DFT results

BiGaSe3 (space group Ama2)
functional: r2SCAN and r2SCAN+rVV10
high-frequency dielectric constant: 8.37
ionic permittivity: 8.30
index of refraction: 2.89
birefringence δ: 0.495
optical reflectivity at photon energies below Eg: 0.237
electronic contribution to the polarizability: 24.5 Å³ per formula unit

La(CN2)F (space group P2_1/m)
functional: r2SCAN meta-GGA
high-frequency dielectric constant: 4.02
ionic permittivity: 9.30
index of refraction: 2.01
birefringence δ: 0.488
optical reflectivity at photon energies below Eg: 0.112
electronic contribution to the polarizability: 8.07 Å³ per formula unit

lead tetrafluoride (space group I4/mmm)
functional: r2SCAN and r2SCAN+rVV10
high-frequency dielectric constant: 2.84
ionic permittivity: 7.61
index of refraction: 1.68
birefringence δ: 0.017
optical reflectivity at photon energies below Eg: 0.065
electronic contribution to the polarizability: 6.40 Å³ per formula unit

apatite-type Sr10(PO4)6S
functional: r2SCAN meta-GGA
high-frequency dielectric constant: 2.86
ionic permittivity: 8.56
index of refraction: 1.69
birefringence δ: 0.006
optical reflectivity at photon energies below Eg: 0.066
electronic contribution to the polarizability: 55.1 Å³ per formula unit

wadsleyite-type cobalt orthosilicate
functional: HSE06 hybrid DFT
high-frequency dielectric constant: 3.73
index of refraction: 1.93
birefringence δ: 0.033
optical reflectivity at photon energies below Eg: 0.101
electronic contribution to the polarizability: 7.87 Å³ per formula unit
measured: refractive index = 1.93 (beta (modified spinel), at 589 nm, middle principal value)

CaVO3 (space group C2/c)
functional: HSE06 hybrid DFT
high-frequency dielectric constant: 5.86
index of refraction: 2.42
birefringence δ: 0.154
optical reflectivity at photon energies below Eg: 0.173
electronic contribution to the polarizability: 7.95 Å³ per formula unit

Ba2Mg(BO3)2 (space group R-3m)
functional: r2SCAN meta-GGA
high-frequency dielectric constant: 3.27
ionic permittivity: 8.05
index of refraction: 1.81
birefringence δ: 0.117
optical reflectivity at photon energies below Eg: 0.083
electronic contribution to the polarizability: 14.1 Å³ per formula unit

rhodium(III) sulfide (space group R-3c)
functional: r2SCAN meta-GGA
high-frequency dielectric constant: 20.2
ionic permittivity: 0.91
index of refraction: 4.49
birefringence δ: 0.125
optical reflectivity at photon energies below Eg: 0.404
electronic contribution to the polarizability: 16.9 Å³ per formula unit

Na2TiGeO5 (space group P4/nmm)
functional: HSE06 hybrid DFT
high-frequency dielectric constant: 3.00
index of refraction: 1.73
birefringence δ: 0.124
optical reflectivity at photon energies below Eg: 0.072
electronic contribution to the polarizability: 10.8 Å³ per formula unit

cesium chromate (space group Pnma)
functional: r2SCAN meta-GGA
high-frequency dielectric constant: 2.81
ionic permittivity: 4.21
index of refraction: 1.68
birefringence δ: 0.016
optical reflectivity at photon energies below Eg: 0.064
electronic contribution to the polarizability: 13.4 Å³ per formula unit
measured: refractive index = 1.753 (powder, at 589 nm, middle principal value, grain immersion in white light)

zinc silicate (space group I-42m)
functional: r2SCAN meta-GGA
high-frequency dielectric constant: 3.03
ionic permittivity: 3.43
index of refraction: 1.74
birefringence δ: 0.011
optical reflectivity at photon energies below Eg: 0.073
electronic contribution to the polarizability: 8.29 Å³ per formula unit
measured: Zn2SiO4 (rhombohedral, R-3): size of the birefringence = 0.02; Zn2SiO4 (willemite, R-3): refractive index = 1.69 (at 589 nm, single value listed)

silver thioarsenate (space group Pmn2_1)
functional: r2SCAN meta-GGA
high-frequency dielectric constant: 7.47
ionic permittivity: 2.61
index of refraction: 2.73
birefringence δ: 0.043
optical reflectivity at photon energies below Eg: 0.215
electronic contribution to the polarizability: 29.5 Å³ per formula unit